DFT results

RhCo (R3̄m)
functional: LDA (VWN)
density of states within about 0.2 eV of the Fermi level: 1.614 states/eV per atom
mean Fermi velocity: 3.570 10⁵ m/s
spin polarisation near the Fermi level: -6.98 %
largest spin moment on one atom: 1.586 μB

Fe3Co2Pt (P4/mmm)
functional: revTPSS
density of states within about 0.2 eV of the Fermi level: 0.676 states/eV per atom
spin polarisation near the Fermi level: -55.35 %
largest spin moment on one atom: 2.869 μB

SnSeTe, sheet
functional: GGA-PBE
density of states within about 0.2 eV of the Fermi level: 0.377 states/eV per atom

Ba₂ZrRuO₆ (Fm3̄m), under an applied pressure of 1.5 GPa
functional: GGA-PBE
density of states within about 0.2 eV of the Fermi level: 0.239 states/eV per atom
spin polarisation near the Fermi level: -96.59 %
largest spin moment on one atom: 1.442 μB

WMoP₂As₂ (Cm), uniaxial [001] strain of +2%
functional: GGA-PBE
density of states within about 0.2 eV of the Fermi level: 0.189 states/eV per atom

1T-VS₂, keeping the PtS₂ lattice
functional: PBE+D3(BJ)
density of states within about 0.2 eV of the Fermi level: 0.947 states/eV per atom
mean Fermi velocity: 1.784 10⁵ m/s
spin polarisation near the Fermi level: 85.14 %
largest spin moment on one atom: 1.189 μB

Zr₂AlN MAX phase, biaxially strained by +2.4% in the (0001) plane, cell otherwise fixed
functional: GGA-PBEsol
density of states within about 0.2 eV of the Fermi level: 0.401 states/eV per atom
energy relative to the unstrained cell: 19.35 meV/atom
mean in-plane stress, positive in tension: 7.828 GPa

Cd₂InPO₂ (I4/mmm)
functional: GGA-PBE
density of states within about 0.2 eV of the Fermi level: 0.108 states/eV per atom

CsCl-type AuCd
functional: r2SCAN meta-GGA
density of states within about 0.2 eV of the Fermi level: 0.235 states/eV per atom
mean Fermi velocity: 15.82 10⁵ m/s

AuGaSe2 (P3m1), on the lattice of AuScSe2
functional: DFT-LDA
density of states within about 0.2 eV of the Fermi level: 0.273 states/eV per atom

Zr₃V₂N₅ (Immm)
functional: r2SCAN meta-GGA
density of states within about 0.2 eV of the Fermi level: 0.379 states/eV per atom
spin polarisation near the Fermi level: 44.14 %
largest spin moment on one atom: 2.018 μB

Na₃Sb (Pmm2), uniaxial [010] strain of +2.4%
functional: r2SCAN meta-GGA
remark: doubtful
density of states within about 0.2 eV of the Fermi level: 0.215 states/eV per atom
mean Fermi velocity: 7.018 10⁵ m/s

TiVGe₄ (F222), uniaxial [100] strain of +1.6%
functional: SCAN
density of states within about 0.2 eV of the Fermi level: 0.447 states/eV per atom

Sc₂PBr₂Cl (Pmmm), ε_biax = +2% in the (010) plane
functional: PW91
density of states within about 0.2 eV of the Fermi level: 0.348 states/eV per atom

Co₂PCl (R3m), under an applied pressure of 2 GPa
functional: DFT-LDA
density of states within about 0.2 eV of the Fermi level: 0.572 states/eV per atom
mean Fermi velocity: 2.699 10⁵ m/s
spin polarisation near the Fermi level: -41.61 %
largest spin moment on one atom: 1.171 μB

B2 AuZn
functional: revPBE
density of states within about 0.2 eV of the Fermi level: 0.236 states/eV per atom
mean Fermi velocity: 15.03 10⁵ m/s

RuNiGeSi (P21/m), +1.5% biaxial strain in the (010) plane
functional: GGA-PBEsol
density of states within about 0.2 eV of the Fermi level: 0.389 states/eV per atom
energy relative to the unstrained cell: 6.584 meV/atom
mean in-plane stress, positive in tension: 4.918 GPa

Ga₂NP (P6̄m2), keeping the Al₂NP lattice
functional: DFT-LDA
remark: doubtful
density of states within about 0.2 eV of the Fermi level: 0.086 states/eV per atom

PbSrHfNbO6 (F-43m), -1.5% biaxial strain in the (001) plane
functional: PW91
density of states within about 0.2 eV of the Fermi level: 0.319 states/eV per atom

In₂NAs (R3m), uniaxial [0001] strain of -2%
functional: r2SCAN meta-GGA
density of states within about 0.2 eV of the Fermi level: 0.102 states/eV per atom
energy relative to the unstrained cell: 3.509 meV/atom
uniaxial stress, positive in tension: -2.648 GPa

WHfO₄ (Cmmm), ε_biax = +2.4% in the (001) plane
functional: GGA-PBE
density of states within about 0.2 eV of the Fermi level: 0.710 states/eV per atom
energy relative to the unstrained cell: 12.12 meV/atom
mean in-plane stress, positive in tension: 7.119 GPa

alpha′-CoFe, under an applied pressure of 10 GPa
functional: r2SCAN meta-GGA
density of states within about 0.2 eV of the Fermi level: 0.383 states/eV per atom
mean Fermi velocity: 6.215 10⁵ m/s
spin polarisation near the Fermi level: -32.33 %
largest spin moment on one atom: 2.973 μB
experimental value: Fe0.5Co0.5 (B2, Pm-3m) at ambient pressure: ordered moment = 3 μB (for Fe, ordered alloy, approximate value, polarised neutron diffraction)

InAuO (Cmme)
functional: GGA-PBE
remark: doubtful
density of states within about 0.2 eV of the Fermi level: 0.066 states/eV per atom

CuScO2 (P3m1), on the lattice of CuGaO2
functional: r2SCAN meta-GGA
remark: doubtful
density of states within about 0.2 eV of the Fermi level: 0.137 states/eV per atom

Cr₂Te₃ (R3̄), biaxially strained by +1% in the (112̄0) plane, cell otherwise fixed
functional: GGA-PBEsol
density of states within about 0.2 eV of the Fermi level: 0.315 states/eV per atom
spin polarisation near the Fermi level: 79.96 %
largest spin moment on one atom: 3.025 μB
energy relative to the unstrained cell: 1.629 meV/atom
mean in-plane stress, positive in tension: 1.097 GPa
experimental value: unstrained Cr2Te3 (trigonal, Cr-deficient NiAs-type, P-31c): ordered moment = 2.6 μB (for Cr, neutron diffraction)

GaAlNAs (P3m1)
functional: revPBE+D3
density of states within about 0.2 eV of the Fermi level: 0.100 states/eV per atom

cubic SrRuO3 (Pm-3m)
functional: r2SCAN meta-GGA
density of states within about 0.2 eV of the Fermi level: 0.227 states/eV per atom
spin polarisation near the Fermi level: -64.41 %
largest spin moment on one atom: 1.451 μB
experimental value: SrRuO3 (Pnma): ordered moment = 1.4 μB (for Ru, neutron powder diffraction)

CuSnO₂ (P4/nmm)
functional: GGA-PBE
density of states within about 0.2 eV of the Fermi level: 0.381 states/eV per atom

Ag₂CoAl (P4/mmm), under an applied pressure of 2 GPa
functional: WC
remark: doubtful
density of states within about 0.2 eV of the Fermi level: 0.565 states/eV per atom

Li₂AgP (P6₃/mmc), under an applied pressure of 1.5 GPa
functional: LDA (VWN)
density of states within about 0.2 eV of the Fermi level: 0.074 states/eV per atom

AuNi₄In₃ (P6̄m2)
functional: DFT-LDA
density of states within about 0.2 eV of the Fermi level: 1.165 states/eV per atom
spin polarisation near the Fermi level: -55.27 %
largest spin moment on one atom: 0.521 μB

hexagonal close-packed Pb
functional: DFT-LDA
density of states within about 0.2 eV of the Fermi level: 0.542 states/eV per atom